{"compound": "wurtzite CdS", "space_group": "P63mc", "method": "r²SCAN", "volume [Å3/atom]": 25.4, "experimental value": "volume = 25.12 Å³/atom (diffraction)"}